Computed values

According to r2SCAN+D3(BJ), InGeBiS (space group P3m1) has an atomic volume of 28.9 Å3/atom.
According to PBEsol, Ga2AlPAs2 (space group I-4m2) (+0.8% equibiaxial strain in (001)) has a calculated E_gap of 1.17 eV.
According to LDA, the Mo-Pt-Cu compound MoPt2Cu (space group P4/mmm) has a mean density of states in a window of roughly ±0.2 eV centred on E_F of 0.507 states/eV per atom and a ⟨v_F⟩ of 5.472 10⁵ m/s.
At the G0W0+BSE level, TeSeO6 (space group R-3) (+2.4% [0001] uniaxial strain, lateral dimensions fixed) shows a refractive index n at 589 nm with electron-hole interaction of 2.413.
According to PBEsol, TaW4Ti (space group Cmm2) has a frequency of the lowest Γ-point optical mode (negative values denote imaginary frequencies) of 55.33 1/cm, a dimensionless electron–phonon coupling λ_el-ph of 0.830 and a mean free path of electrons at 300 K of 6.644 nm.
According to r2SCAN, calcium lead nitride (CaPbN2) (space group I-42d) (remark: doubtful) has a total (electronic + ionic) dielectric constant of 16.0.
At the MACE-MPA-0 (machine-learned potential) level, scandium zirconium nitride (Sc2ZrN3) (space group Immm) shows a bulk modulus B_0 of 216 GPa.
At the r2SCAN level, Al8AsN7 (space group F-43m) shows a formation energy of -1.22 eV per atom.
At the PBEsol level, the La-In compound La7In (space group Fm-3m) (+4.5% [110] uniaxial strain, lateral dimensions fixed) shows a mean distance to the closest neighbouring atom of 3.550 Å, a shortest bond length from La to its first coordination sphere of 3.550 Å and a distance from lanthanum to the furthest atom in its first coordination sphere of 3.710 Å.
At the LDA level, SnSeTe (space group P63mc) (on the lattice of TiSeTe) shows a mean density of states in a window of roughly ±0.2 eV centred on E_F of 0.625 states/eV per atom.
At the PBEsol level, the Rh-Al compound RhAl5 (space group P-62m) (remark: doubtful) shows a Drude plasma frequency for light polarized along c of 4.887 eV.
At the r2SCAN level, Hf6N2O (space group P-31m) (at a pressure of 2.5 GPa) shows a frequency of the lowest Γ-point optical mode (negative values denote imaginary frequencies) of 102.8 1/cm.
At the r2SCAN level, ordered Sr0.5Ca0.5TiN2 (space group P4mm) shows a frequency of the lowest Γ-point optical mode (negative values denote imaginary frequencies) of 118.5 1/cm, a Tr(κ_L)/3 at 300 K of 5.661 W m⁻¹ K⁻¹, a phonon thermal conductivity perpendicular to the c-axis at 300 K of 6.297 W m⁻¹ K⁻¹, a κ_L along the c axis at 300 K of 4.388 W m⁻¹ K⁻¹ and a directionally averaged lattice thermal conductivity at 300 K without isotope scattering of 5.697 W m⁻¹ K⁻¹.
According to MACE-MPA-0 (machine-learned potential), the Mg-Ag-Al compound MgAg6Al (space group P-6m2) has a Voigt–Reuss–Hill shear modulus of 25.08 GPa, a Hill-averaged Young's modulus of 67.88 GPa, an elastic stiffness constant C11 of 110.0 GPa, an elastic stiffness constant C12 of 65.66 GPa, an elastic stiffness constant C13 of 51.73 GPa and an elastic stiffness constant C33 of 135.9 GPa.
According to PET-OMAD-S (machine-learned potential), tin arsenide (SnAs) (space group P63/mmc) has a Voigt–Reuss–Hill shear modulus of 30.28 GPa, a Hill-averaged Young's modulus of 78.86 GPa, an elastic stiffness constant C11 of 89.09 GPa, an elastic stiffness constant C12 of 50.06 GPa, an elastic stiffness constant C13 of 47.17 GPa and an elastic stiffness constant C33 of 140.7 GPa.
According to LDA, Sn3Se4Te2 (space group P-3m1) (remark: doubtful: it relaxed to a cell whose proportions differ from the given one's by over 8%) has a mean density of states in a window of roughly ±0.2 eV centred on E_F of 0.347 states/eV per atom.
At the r2SCAN level, the Ta-Pt-Sn compound TaPt6Sn (space group P4/mmm) shows a unit-cell parameter a of 3.993 Å, a c-axis length of 8.047 Å, a density ρ of 19.03 g/cm3 and a mean distance to the closest neighbouring atom of 2.776 Å.
At the PBEsol level, Si3GeSn2 (space group P3m1) shows a formation energy of 0.12 eV per atom.
At the HISS level, NbAs (space group I41md) (-1% biaxial strain in the (110) plane) shows a calculated E_gap of 0.00 eV. As measured, unstrained NbAs (I41md) has a band gap of 0 eV (metallic, no gap).
At the WC level, ordered ScTe0.5S0.5 (space group P63/mmc) shows a mean density of states in a window of roughly ±0.2 eV centred on E_F of 0.324 states/eV per atom.
At the PBEsol level, SrAlGaB2O7 (space group R3) (+3% biaxial strain parallel to (0001), zero out-of-plane strain) shows an E_strain of 17.89 meV per atom and an average of the two in-plane principal stresses (tension taken as positive) of 6.346 GPa.
At the HSE06 level, lutetium vanadium oxide (LuVO4) (space group P2/c) shows a calculated E_g^dir of 3.532 eV. Experiment gives LuVO4 (I41/amd) a band gap of 3.87 eV (luminescence excitation spectra).
At the LDA level, sodium bismuth hafnium oxide (NaBiHf2O6) (space group R3) shows an atomic volume of 12.8 Å3/atom.
At the HSE06 level, the Ti-Pt-In-Bi compound Ti2Pt2InBi (space group I-42d) shows a maximum zone-centre vibrational frequency of the computational cell of 256.0 1/cm.